Calculations on AlSbTe (space group Cc) with r2SCANh yield a calculated E_gap of 2.0 eV. Calculations on CsBa2BiCl2 (space group P-3m1) with HSEsol yield a calculated E_gap of 1.4 eV. Calculations on BaMn4O5 (space group Immm) with r2SCAN+U yield a calculated E_gap of 1.6 eV. Calculations on ThPdSn (space group F-43m) with hybrid DFT (HSE06) yield a calculated E_gap of 0.5 eV. With r2SCANh, we obtain for BaCdO2 (space group P3121) a calculated E_gap of 2.8 eV. With DFT (r2SCAN), we obtain for YThMn4 (space group F-43m) a calculated E_gap of 0.0 eV. Calculations on Y2O2Se (space group P-3m1) with r2SCANh yield a calculated E_gap of 3.2 eV. When CaAlSi (P-6m2) is measured, the band gap is 0 eV (a metal, no gap). Calculations on CaAlSi (space group C2/m) with DFT (r2SCAN) yield a calculated E_gap of 0.0 eV. With DFT (r2SCAN), we obtain for BaRuZnH6 (space group Fdd2) (treated as non-magnetic) a calculated E_gap of 1.4 eV. With hybrid DFT (HSE06), we obtain for GeAsSe (space group Pnna) a calculated E_gap of 2.3 eV. With hybrid DFT (HSE06), we obtain for Cs2HgSnTe4 (space group I-42m) a calculated E_gap of 1.3 eV. With DFT (r2SCAN), we obtain for Si4BiAs5 (space group P-3m1) a calculated E_gap of 0.1 eV. Calculations on Mn2WF7 (space group C2/m) with r2SCAN+U yield a calculated E_gap of 3.0 eV. In the lab, ThPt2 (I4/mmm) shows a band gap of 0 eV (metallic, no gap). With DFT (r2SCAN), we obtain for ThPt2 (space group P4/nmm) (treated as non-magnetic) a calculated E_gap of 0.0 eV. With hybrid DFT (HSE06), we obtain for KCdAs (space group P63/mmc) a calculated E_gap of 0.6 eV. With r2SCAN+rVV10, we obtain for Cs2HgCl4 (space group Ama2) a calculated E_gap of 3.6 eV. Calculations on Sr2AuP (space group R-3m) with hybrid DFT (HSE06) yield a calculated E_gap of 0.9 eV. Calculations on LuCoAl (space group P3m1) with DFT (r2SCAN) yield a calculated E_gap of 0.0 eV. With GW (G0W0 from HSE06), we obtain for Cs2AgSb (space group Cmcm) (start: HSE06) a calculated E_gap of 2.3 eV. Calculations on ordered LiGe0.5Si0.5 (space group I-4) with hybrid DFT (HSE06) yield a calculated E_gap of 0.0 eV. Calculations on Ag2BaGeTe4 (space group I222) with DFT (r2SCAN) yield a calculated E_gap of 0.0 eV. With HSEsol, we obtain for ordered GeSe0.5S1.5 (space group I-42d) a calculated E_gap of 3.6 eV. With r2SCAN+rVV10, we obtain for NaGaSe2 (space group I-42d) a calculated E_gap of 2.4 eV. Calculations on Cs2SiH2Br4 (space group P4/mmm) with r2SCAN+rVV10 yield a calculated E_gap of 3.5 eV. Calculations on Ca2AsI (space group R-3m) with HSEsol yield a calculated E_gap of 2.1 eV. With hybrid DFT (HSE06), we obtain for PbPtF6 (space group R-3) a calculated E_gap of 4.1 eV. Calculations on BaCa2P2 (space group I4/mmm) with hybrid DFT (HSE06) yield a calculated E_gap of 1.1 eV. With DFT (r2SCAN), we obtain for RbLi(NO3)2 (space group Cm) a calculated E_gap of 3.2 eV. With hybrid DFT (HSE06), we obtain for CuBe2BS4 (space group Pmn21) a calculated E_gap of 3.7 eV. With DD-r2SCANH with spin-orbit coupling, we obtain for ZnHfN2 (space group P3m1) a calculated E_gap of 3.5 eV. With DFT (r2SCAN), we obtain for CaY3Mn4Si4 (space group P4mm) a calculated E_gap of 0.0 eV. With DFT (r2SCAN), we obtain for Li2Lu2FeO5 (space group P21/m) a calculated E_gap of 0.9 eV.